Calculated properties

magnesium iron hydride (Fm-3m) / r2SCAN meta-GGA / V/N: 7.1 Å³ per atom [measured: volume = 7.38 Å³/atom (diffraction)]
sarcopside-type nickel phosphate / r2SCAN+U+rVV10 / B_0: 115 GPa
TiW3 (Immm) / r2SCAN meta-GGA / total magnetic moment per atom: 0.00 μB/atom
YIrAl (Pnma) / r2SCAN meta-GGA / B_0: 130 GPa
BaCa2MgSi2O8 (P-3), (01-11)-oriented surface / r2SCAN meta-GGA / surface energy: 1.11 J m-2
Hg3ZnTe4 (I-42m) / r2SCAN meta-GGA / B_0: 42 GPa
YNi2Ga (P63/mmc) / r2SCAN meta-GGA / B_0: 102 GPa
defect chalcopyrite zinc gallium selenide (I-4) / r2SCAN meta-GGA / shear modulus of elasticity: 28 GPa / modulus of elasticity in tension: 69 GPa
Ru2Si (Pnma) / r2SCAN meta-GGA / V/N: 13.0 Å³ per atom
Nb3Fe8Al (P3m1), double counting: fixed, bands: pbesol, kelvin: 600 / PBEsol+DMFT at 600 K with a fixed double counting, paramagnetic / charge gap of the paramagnetic DMFT solution: 0.0 eV / largest long-lived local moment along one axis in paramagnetic DMFT: 2.27 μ_B / largest DMFT instantaneous local moment m_inst along the spin quantisation axis: 2.63 μ_B
Sc6O5 (C2/m) / r2SCAN meta-GGA / total magnetic moment per atom: 0.00 μB/atom
LaP3O9·3H2O (P-6) / r2SCAN+rVV10 / B_0: 49 GPa
Zr2ReIn (P4/mmm) / DFT (PBEsol) / V/N: 19.5 Å³ per atom
SnTaS2 (P63/mmc) / r2SCAN+rVV10 / V/N: 20.7 Å³ per atom [measured: volume = 20.49 Å³/atom (diffraction)]
D022 tantalum trialuminide, (110)-oriented surface / r2SCAN meta-GGA / workfunction: 4.03 eV [measured: TaAl3 (phase not stated): work function = 3 eV (1500 K, approximate)]
NbS3-I (P-1), (001) surface / r2SCAN+rVV10 / surface energy: 0.17 J m-2